C7H6CuIN4 (C2): theory against experiment

### Volume
| source | value | notes |
|---|---|---|
| experiment | 12.37 Å³/atom | 200 K, diffraction |
| r2SCAN+rVV10 | 11.87 Å³/atom | calculated |